Calculated properties

r2SCAN gives SrZn2 [P42/mmc, #131] a magnetization M of 0.00 Bohr magnetons per atom. r2SCAN gives Eu2C6HS [R3m, #160] an enthalpy of formation of -0.61 eV per atom. r2SCAN predicts that U2CAs [R-3m] has a volume per atom of 20.2 Å^3/atom. r2SCAN gives Ti2OF4 [Immm, #71] a magnetization M of 0.00 Bohr magnetons per atom. Experimentally, YCo2 (Fd-3m) has a band gap of 0 eV (a metal, no gap). r2SCAN predicts that cubic Laves phase YCo2 (no spin) has a calculated electronic band gap of 0.00 eV. r2SCAN gives LiCdF3 [R3c, #161] a volume per atom of 11.5 Å^3/atom. HSE06+D3 gives Pb3PdO4 [P4mm, #99] a volume per atom of 17.9 Å^3/atom. PBE gives ZnCoMn2F8 [Immm, #71] a maximum local magnetic moment of 4.18 Bohr magnetons, a spontaneous magnetization of 0.00 T and an energy of the lowest non-ferromagnetic order relative to the ferromagnetic state of -29 meV per magnetic atom. r2SCAN predicts that NbIr2Sn2Sb [P3m1] has a magnetization M of 0.00 Bohr magnetons per atom. HSE06 predicts that LiLuW2O8 [P2/c, #13] has a volume per atom of 11.4 Å^3/atom. r2SCAN gives Fe2IrTcO8 [P2, #3] a magnetization M of 0.50 Bohr magnetons per atom. r2SCAN+rVV10 gives Ca3Bi2I6 [R-3m, #166] a volume per atom of 40.0 Å^3/atom.